Simulation summary

* rhombohedral MgHgS2 (R-3m), -0.5% biaxial strain in the (0001) plane: r²SCAN calculated smallest direct gap 2.354 eV
* Ga2AlN3 (I-4m2), -2.25% biaxial strain in the (110) plane, other dimensions held: mBEEF calculated smallest direct gap 3.223 eV [measured: Ga2AlN3 (alloy, P63mc): band gap = 4.09 eV (film, photoluminescence peak)]
* orthorhombic SnPbSi2O8 (Cmm2), on the lattice of SnGeSi2O8: DD-RSH-CAM calculated smallest direct gap 5.249 eV
* Zr2PtS6 (P-3m1), +2% uniaxial strain along [1-100]: HSE06+D3 calculated smallest direct gap 1.988 eV, energy relative to the unstrained cell 3.858 meV/atom, uniaxial stress, positive in tension 2.946 GPa
* LaScInN3 (Imm2), on the lattice of YScInN3: PBE0 calculated smallest direct gap 2.401 eV
* In2GaAlS4 (I-4): HSE06 calculated smallest direct gap 2.525 eV
* BaCu2HfS4 (I222), -1.2% uniaxial strain along [100]: HSE06 calculated smallest direct gap 2.587 eV
* tetragonal Rb2AgZrOF5 (I4mm): sX-LDA calculated smallest direct gap 5.425 eV
* trigonal Ti2CN4 (P-3m1), on the lattice of Hf2CN4: HSE06 calculated smallest direct gap 2.336 eV
* tetragonal Cu2MgCl4 (P-42m): GFN1-xTB (tight binding) calculated smallest direct gap 1.974 eV
* Mg2ZnO3 (Cc): GW (G₀W₀@HSE06) calculated smallest direct gap 5.230 eV
* rhombohedral RaSrBiAsO6 (R3), on the lattice of BaSrBiAsO6: HSE06 calculated smallest direct gap 3.905 eV
* monoclinic MgGeO3 (magnesium metagermanate) (P2_1/m), +3.6% biaxial strain in the (001) plane: mBJ calculated smallest direct gap 5.328 eV [measured: unstrained MgGeO3 (Pbca): optical gap = 5.68 eV (polycrystal, 295 K, diffuse reflectance)]
* monoclinic Sn3S4Se2 (C2/m), -3% uniaxial strain along [010]: HSE12 calculated smallest direct gap 2.057 eV
* rhombohedral MgTe (magnesium telluride) (R-3m), -1% uniaxial strain along [11-20]: r2SCAN+rVV10 calculated smallest direct gap 2.744 eV [measured: unstrained MgTe (F-43m): band gap = 3.67 eV (2 K)]
* monoclinic CaGeS2 (Pm), on the lattice of CaGeSe2: HSE06 calculated smallest direct gap 1.373 eV